Q: What does hybrid DFT (HSE06) give for BeZnGe2As4 [I-4]?
A: The ΔE$_{f}$ is -0.23 eV atom⁻¹.

Q: What does DFT (r2SCAN) give for Ru$_{3}$Si [P4/mmm, #123]?
A: The minimum anti-site pair energy is 1.76 eV.

Q: What does r²SCAN+U ΔSCF, scaled to measurement give for SrSCl [Immm]?
A: The est. first 4f-to-5d transition energy of Ce(III) in absorption is 2.77 eV.

Q: What does r²SCAN+rVV10 give for the (001) facet of tetragonal Ru$_{2}$Si$_{3}$ (remark: a learned potential puts a cut that couldn't be used 0.54 J/m² lower; the crystal distorts in a learned potential)?
A: The semilocal electron affinity χ = E$_{vac}$ − E$_{C}$ is 4.22 eV and the semilocal ionisation potential IP = E$_{vac}$ − E$_{V}$ is 4.74 eV.

Q: What does DFT (r2SCAN) give for the (015) facet of Zr$_{3}$Cu$_{4}$Si$_{4}$ [Immm, #71]?
A: The γ$_{surf}$ is 1.77 J/m2.

Q: What does r²SCAN+rVV10 give for the (0001) facet of BiSb$_{3}$Te$_{6}$ [R3m, #160]?
A: The γ$_{surf}$ is 0.16 J/m2.

Q: What does DFT (r2SCAN) give for BiTa3O9 [P21/m] (remark: no self-trapped carrier was found)?
A: The energy gain on self-trapping of an excess electron is 0.00 eV.

Task: estimate the hybrid DFT (HSE06) result for ordered CuGa$_{0.5}$Al$_{0.5}$S$_{2}$ [I$\bar{4}$, #82].
Answer: ΔE$_{f}$ -0.86 eV atom⁻¹

Task: estimate the DFT (r2SCAN) result for the (100) surface of quadruple perovskite CaCu3Mn4O12 [Im-3].
Answer: γ$_{surf}$ 2.15 J/m2

Task: estimate the DFT (r2SCAN) result for Ag$_{4}$CuF$_{5}$ [I4/m, #87].
Answer: max. atomic moment 0.78 μ_B, μ_0M_s 0.00 T, unsigned degree of spin polarisation at E$_{F}$ 0.00 % and energetic preference for ferromagnetism over the lowest-lying alternative ordering -49 meV per magnetic atom

Measurements on Sr2P2O7 (α, Pna21) find a density of 3.65 g/cm³ (X-ray).
Q: What does r²SCAN+rVV10 give for α-Sr$_{2}$P$_{2}$O$_{7}$?
A: The density is 3.71 g/cm³, the energy above the convex hull of competing phases is -13 meV per atom and the cohesive energy (E$_{coh}$) is 5.88 eV atom⁻¹.

Task: estimate the r²SCAN+rVV10, against HSE06's band edges result for a $\mathrm{As_{Te}}$ center in ordered Mg$_{0.5}$Hg$_{0.5}$Te [R3m, #160].
Answer: donor depth below E$_{c}$ 0.98 eV, acceptor ionization energy 0.05 eV and trap depth of the deepest defect level, relative to the nearest band edge 0.05 eV

When Ca3Ga2N4 (C2/c) is measured, the density is 4.211 g/cm³ (α, monoclinic, X-ray density).
Task: estimate the r²SCAN+rVV10 result for Ca$_{3}$Ga$_{2}$N$_{4}$ [C2/c, #15].
Answer: density 4.31 g/cm³, energy above the convex hull of competing phases -46 meV per atom and cohesive energy (E$_{coh}$) 4.54 eV atom⁻¹

Task: estimate the DFT (r2SCAN) result for ScAsO$_{3}$ [R3m, #160].
Answer: modulus of rigidity 33 GPa and Young's modulus E 88 GPa

Q: What does hybrid DFT (HSE06) give for La$_{2}$Pd$_{2}$O$_{7}$ [Fd$\bar{3}$m, #227]?
A: The calculated minimum direct energy gap is 2.53 eV and the calculated energy gap including spin-orbit interaction is 2.03 eV.

Q: What does DFT (r2SCAN) give for ordered ScSe$_{0.8}$S$_{0.2}$ [I4/m, #87]?
A: The elongation of the Wulff shape is 1, the Wulff shape flatness is 1.012, the area fraction of the dominant facet family in the Wulff shape is 66 %, the average surface energy γ$_{avg}$ of the Wulff particle is 0.53 J/m2, the formation energy E$_{f}$ of 5 nm NPs is -1.774 eV atom⁻¹ and the equilibrium morphology sphericity is 0.81.

Q: What does DFT (r2SCAN) give for Ca5Pd2Sb [I4/mcm]?
A: The density is 3.99 g/cm³, the energy above the convex hull of competing phases is 24 meV per atom, the cohesive energy (E$_{coh}$) is 3.42 eV atom⁻¹ and the density of states at the Fermi level is 0.46 per eV per atom.

Q: What does DFT (r2SCAN) give for the (011) facet of Sr$_{3}$Bi$_{5}$ [Fdd2, #43]?
A: The γ$_{surf}$ is 0.36 J/m2.

Q: What does DFT (r2SCAN) give for Sr2OI2 [Ibam]?
A: The net magnetization is 0.00 μ_B/atom.

Task: estimate the DFT (r2SCAN) result for the (101) surface of Cd2ZnTe3 [Cc].
Answer: γ$_{surf}$ 0.28 J/m2

Task: estimate the r²SCANh result for GeSi7 [P-43m].
Answer: net magnetization 0.00 μ_B/atom

Q: What does r²SCAN+rVV10 give for the (0001) facet of BaAl$_{2}$O$_{4}$ [P6$_{3}$22, #182] (atoms: as cut) (remark: from the mean of two faces 1.3 eV apart)?
A: The semilocal ionisation potential IP = E$_{vac}$ − E$_{V}$ is 4.72 eV and the semilocal electron affinity χ = E$_{vac}$ − E$_{C}$ is 0.30 eV.

Q: What does DFT (r2SCAN) give for Sr$_{2}$NiRh$_{3}$ [R$\bar{3}$m, #166]?
A: The density is 8.17 g/cm³, the energy above the convex hull of competing phases is 10 meV per atom, the cohesive energy (E$_{coh}$) is 4.31 eV atom⁻¹ and the density of states at the Fermi level is 0.84 per eV per atom.

Q: What does r²SCAN+rVV10 give for WAl$_{31}$Bi$_{16}$P$_{16}$ [C2, #5] (remark: the magnetic order is undecided)?
A: The max. atomic moment is 0.55 μ_B, the μ_0M_s is 0.01 T and the energetic preference for ferromagnetism over the lowest-lying alternative ordering is 0.0 meV per magnetic atom.

Task: estimate the DFT (r2SCAN) result for CeHf$_{3}$O$_{8}$ [P1, #1].
Answer: atomic volume 11.8 Å³/atom

Task: estimate the DFT-PBEsol result for GaPb$_{2}$Sb [I$\bar{4}$2d, #122].
Answer: modulus of rigidity 14 GPa and Young's modulus E 38 GPa

Task: estimate the DFT (r2SCAN) result for Ti2Ta3Mo4 [I4/mmm].
Answer: average surface energy γ$_{avg}$ of the Wulff particle 2.55 J/m2, Wulff shape flatness 1.02, elongation of the Wulff shape 1, equilibrium morphology sphericity 0.95 and formation energy E$_{f}$ of 5 nm NPs 0.237 eV atom⁻¹

Q: What does DFT (r2SCAN) give for a neutral $\mathrm{V_{Ba}}$ center in Ba$_{2}$La$_{2}$Se$_{5}$ [Cmce, #64] (barium chemical potential at its upper limit)?
A: The formation enthalpy is 6.18 eV.

Experimentally, the (110) surface of Nb (Im-3m) has a work function of 4.63 eV ((110) face).
Q: What does r²SCAN+rVV10 give for the (110) surface of Nb [Im-3m]?
A: The E$_{vac}$ − E$_{F}$ is 4.68 eV.

Q: What does DFT (r2SCAN) give for FeCo$_{3}$Ga$_{2}$ [P4/mmm, #123]?
A: The density is 8.86 g/cm³, the energy above the convex hull of competing phases is 25 meV per atom, the cohesive energy (E$_{coh}$) is 4.28 eV atom⁻¹ and the density of states at the Fermi level is 0.33 per eV per atom.

Task: estimate the r²SCAN+rVV10 result for the (22$\bar{1}$) facet of K$_{3}$BP$_{2}$ [C2/c, #15].
Answer: γ$_{surf}$ 0.35 J/m2

Task: estimate the DFT (r2SCAN) result for the (211) facet of Nb$_{3}$Tc [P4/mmm, #123].
Answer: E$_{vac}$ − E$_{F}$ 3.76 eV